First-principles data

GeNb3Se6 in P6_3/mcm, No. 193 / r²SCAN / density ρ: 6.11 g/cm^3 / energy above the convex hull of competing phases: 24 meV per atom / crystal binding energy relative to isolated atoms: 4.72 eV/atom / N(EF): 0.34 per eV per atom
RbSiF5 in Pna2_1, No. 33 / r²SCAN / cell volume per atom: 15 A^3/atom
IrF6 in R-3, No. 148 / r²SCAN / density ρ: 5.04 g/cm^3 / energy above the convex hull of competing phases: -492 meV per atom / crystal binding energy relative to isolated atoms: 3.41 eV/atom [expt.: IrF6 (phase not stated): density = 4.82 g/cm³]
Rb2LiScSb2 in Ibam, No. 72 / r²SCAN / cell volume per atom: 35 A^3/atom
Rb3Ac2Ta3O12 in R3, No. 146 / r²SCAN / net magnetization: 0.0 μB per atom
alpha-NaVO3 in C2/c / HSE06 / calculated energy gap: 4.8 eV [expt.: band gap = 3.1 eV (powder, 295 K, diffuse reflectance)]
Cs2In2Br5Cl in I4mm / r2SCAN+rVV10 / formation energy: -1.5 eV/atom
Rb2AgAuI6 in C2/m / HSE06 / calculated minimum direct energy gap: 1.12 eV